First-principles data

[PBEsol] Sc4CSn2 in I4/mmm: volume = 20.5 Å³ per atom
[N12] Ge2Rh3 in P-3m1, Sn_Ge, 1/12 substitution (remark: doubtful: it includes the strain energy of another functional's geometry): substitution energy = 0.73 eV
[vdW-DF3-opt2] Bi4CaY3 in P2/c, (110) slab, slab thickness = 11.2 Å (remark: doubtful: it includes the strain energy of another functional's geometry): surface energy = 0.85 J/m²
[r²SCAN+D4] Ga4SSe3 in Pmc2_1, freestanding sheet, 1-layer (remark: doubtful): ionization potential = 6.18 eV
[PBEsol] B2 IrYb: volume = 18.4 Å³ per atom [experiment: volume = 18.73 Å³/atom (diffraction)]
[PBEsol] K2NbO6Ti in P4mm, V_K^0 (site 1 of 2), cell size N_atoms = 30: density of states within about 0.4 eV of the Fermi level = 0.453 states/eV per atom, spin polarisation near the Fermi level = -47.45 %, net spin moment of the cell = 3.867 μB, largest spin moment on one atom = 0.457 μB
[r²SCAN] Ag5Al7Sr in Imm2: lattice constant a = 5.500 Å, lattice constant b = 9.315 Å, lattice constant c = 9.186 Å
[r²SCAN] BaSrCrNbO6 in F-43m (remark: not the ground state; doubtful): hole mass (harmonic mean over directions) = 2.701 m_e
[HSEsol] Ti8Al2CN5 in P-3m1: density of states within about 0.4 eV of the Fermi level = 0.232 states/eV per atom
[HSE06] D0c AlPt3, Mg_Al, with 25% magnesium: density of states within about 0.4 eV of the Fermi level = 0.506 states/eV per atom
[EV93] Al3As2In2P3 in Imm2, (010) slab, slab thickness = 8.1 Å: electron affinity = 3.69 eV
[r²SCAN] TiTaNbMo6 in Fmm2, Hf substituting for Nb, 1 in 4: substitution energy = 0.51 eV
[AM05] C3NS4Y8 in R-3m, V_S^0 (site 2 of 2), 32 atoms per supercell, pure elements as reference (remark: doubtful: it includes the strain energy of another functional's geometry): defect formation energy = 4.68 eV
[rev-vdW-DF2] Al4Cl4S3Se in P3m1: elastic constant C33 = 30.87 GPa, elastic constant C44 = 5.25 GPa, highest zone-centre vibration of the computed cell = 561.1 cm⁻¹, energy of mixing from AlSCl and AlSeCl in the P3m1 structure = 2.188 meV/atom, Poisson's ratio (Hill average) = 0.271
[r²SCAN] HfSe in P6_3/mmc, V_Se^0, cell size N_atoms = 36: mean outward shift of the defect site's first shell of neighbours = -0.060 Å, largest shift of a host atom = 0.113 Å
[r²SCAN] As2CaCo2 in Cmme: density of states within about 0.4 eV of the Fermi level = 0.643 states/eV per atom, spin polarisation near the Fermi level = -6.54 %, largest spin moment on one atom = 0.896 μB [experiment: As2CaCo2 (I4/mmm): ordered moment = 0.37 μB (for Co, 10 K, saturation magnetisation)]
[PET-OMat-S (machine-learned potential)] As2FeZr in P4/nmm, As_i^0, 32 atoms per supercell, pure elements as reference: defect formation energy = 4.19 eV
[SevenNet-l3i5 (machine-learned potential)] Ca3Ir4Sn4 in I-43m: longitudinal speed of sound in a polycrystal = 3.616 km/s, transverse speed of sound in a polycrystal = 1.215 km/s, elastic Debye temperature = 142.6 K
[HSE06] AgHfZr in I4mm, (100) slab, slab thickness = 4.8 Å (remark: doubtful: it includes the strain energy of another functional's geometry): surface energy = 1.91 J/m²
[HSE06] ClLuO4Sb2 in P4/mmm: calculated widest gap near the Fermi level = 1.804 eV, calculated gap between filled and empty levels = 1.804 eV
[r²SCAN] InZnZr4 in C2/m, (110) slab, slab thickness = 7.2 Å: mean distance to the nearest neighbour = 2.866 Å, distance between the film's outermost nuclei = 5.271 Å, shortest distance between two atoms = 2.803 Å
[EAM (force field)] PdTa5 in Cmmm, (010) slab, slab thickness = 20.2 Å: surface energy = 2.20 J/m²
[r²SCAN] Al4Ca2GePd3 in P-4m2: lattice constant a = 4.231 Å, lattice constant c = 10.64 Å
[SOGGA11] Pt2Cu in P3m1, Ag substituting for Pt (site 1 of 4), 1 in 24: density of states within about 0.4 eV of the Fermi level = 0.826 states/eV per atom
[BEEF-vdW] NiAs-type ScTe in P6_3/mmc, Bi_Sc, 1/18 substitution: density of states within about 0.4 eV of the Fermi level = 0.870 states/eV per atom
[r²SCAN] Ag2AlGaO4 in I-4, V_Ag^0 (site 2 of 2), cell size N_atoms = 32: mean outward shift of the defect site's first shell of neighbours = 0.014 Å, largest shift of a host atom = 0.133 Å
[r²SCAN] AlGa7N8 in P3m1, Mg_Ga (site 2 of 7), with 3.57% magnesium: lattice constant a = 3.175 Å, lattice constant c = 20.70 Å, mean distance from the doped site to its 4 nearest neighbours = 2.026 Å, change in volume per atom = 0.364 %
[EAM (force field)] Al3Cu4 in R3: volume = 14.2 Å³ per atom
[HSE06] AlIn2NP2 in Imm2, (010) slab, slab thickness = 9.8 Å: electron affinity = 4.12 eV
[HSE06] Y4ZnAl3 in P4/mmm, (110) surface, 12.4 Å film: work function = 3.54 eV
[LDA] NbSiTi in Ima2 (remark: doubtful: it includes the strain energy of another functional's geometry): energy of mixing from Ti2Si and Nb2Si in the I4/mcm structure = -26.05 meV/atom
[r²SCAN] Pd2CuAl3 in P4/mmm, (101) surface, 8.6 Å film: mean distance to the nearest neighbour = 2.539 Å, distance between the film's outermost nuclei = 7.531 Å, shortest distance between two atoms = 2.502 Å